W5Si3 (I4/mcm) / HSE06 / computed band gap: 0.00 eV; vs lab value: band gap 0 eV (a metal, no gap)
SrTeO3 (P2_1/c) / MACE-MPA-0 (machine-learned potential) / V/N: 18.1 Å³ per atom; vs lab value: SrTeO3 (C2): volume 17.89 Å³/atom (295 K, diffraction)